PET-MAD-S 1.6 (machine-learned potential) gives WS2O in P6/mmm a bulk modulus of 107 GPa. r2SCAN meta-GGA predicts that Lu3O4Br in P4/mmm (remark: without LO-TO splitting) has a top optical phonon of 573 cm⁻¹. PET-OMat-S (machine-learned potential) gives tetragonal Ta4CoP in I422 (remark: without LO-TO splitting) a top optical phonon of 380 cm⁻¹. SevenNet-0 (machine-learned potential) predicts that HfZr2Rh6Ga3 in Immm (at 5 GPa) has a lowest optical phonon at the zone centre (negative if imaginary) of 63.16 cm⁻¹. HSE12 gives tetragonal TiNbZn2 in P4/mmm (uniaxially strained by +2% along [100], zero transverse strain) a theoretical band gap of 0.00 eV. HSE12s predicts that orthorhombic PdNi3Si4 in Amm2 (-1% isotropic strain within the (100) plane) has a density of states within about 0.2 eV of the Fermi level of 0.201 states/eV per atom. HSE06 hybrid DFT gives monoclinic Pb3CdSn2S6 in C2/m a theoretical smallest direct gap of 0.731 eV. DFT (PBEsol) gives pyrochlore Ca2Ta2O7 (uniaxial strain ε = -1.5% along [111]) an energy relative to the unstrained cell of 2.463 meV/atom and a uniaxial stress, positive in tension of -4.100 GPa. DSH+SOC predicts that tetragonal BeCdGe2As4 in I-4 (uniaxial strain ε = -2% along [001]) has a theoretical band gap of 0.95 eV. r2SCAN meta-GGA gives cubic Rb2LiInF6 in Fm-3m a theoretical band gap of 6.51 eV. PET-MAD-S 1.6 (machine-learned potential) gives monoclinic Zr2P2O in C2/m ((100)-plane biaxial strain: -3%, cell clamped out of plane) a lowest optical phonon at the zone centre (negative if imaginary) of 105.6 cm⁻¹. PBEsol+D3 predicts that δ-GaSe (uniaxial strain ε = -1% along [11-20]) has a volume of 23.6 Å³ per atom. Experimentally, unstrained GaSe (P63mc) has a volume of 24.41 Å³/atom (diffraction). AM05 predicts that tetragonal Ca8Zn3Ag in P422 has an energy of formation of -0.10 eV per atom. WC gives monoclinic CaO2 in C2/c (uniaxial strain ε = +3% along [010]) a volume of 12.3 Å³ per atom. MACE-MPA-0 (machine-learned potential) gives tetragonal BaScSiF in P4/nmm (-1.5% isotropic strain within the (100) plane) a volume of 24.9 Å³ per atom. PET-MAD-S 1.6 (machine-learned potential) predicts that BaCa5Sr3Mg3 in Cmm2 has a bulk modulus of 16 GPa. DFT-LDA gives NaAlSnSe4 in I-4 (remark: doubtful) a hole mass (harmonic mean over directions) of 1.311 m_e. rVV10 predicts that trigonal HfPtS4 in P-3m1 (remark: without LO-TO splitting) has a top optical phonon of 323 cm⁻¹. PET-MAD-S 1.6 (machine-learned potential) predicts that tetragonal SrRhAl6 in P4/mmm has an elastic constant C44 of 52.77 GPa, a Poisson's ratio (Hill average) of 0.238, a longitudinal speed of sound in a polycrystal of 6.146 km/s, a transverse speed of sound in a polycrystal of 3.602 km/s and an elastic Debye temperature of 440.7 K. r2SCAN+D3(BJ)-ATM gives monoclinic LuSc3N2O3 in Cm (remark: doubtful: it includes the strain energy of another functional's geometry) an energy of mixing from Lu4N2O3 and Sc4N2O3 in the C2/m structure of 10.27 meV/atom. DFT (PBEsol) gives orthorhombic Ta5Sn in Cmmm a lowest optical phonon at the zone centre (negative if imaginary) of 65.26 cm⁻¹. HSE06 hybrid DFT gives Mg2GeO4 in Fd-3m (+1.5% uniaxial strain along [001]) a theoretical smallest direct gap of 5.196 eV, an energy relative to the unstrained cell of 1.552 meV/atom and a uniaxial stress, positive in tension of 3.305 GPa. Measurements on Mg2GeO4 (spinel, Fd-3m) find an optical gap of 5.1 eV (film, spectroscopic ellipsometry). r2SCAN meta-GGA predicts that rhombohedral Li4ZnN2 in R-3m has a mean electron mass of 0.62 electron masses. r2SCAN meta-GGA gives rhombohedral AlB4P3As2 in R3m a theoretical smallest direct gap of 1.895 eV.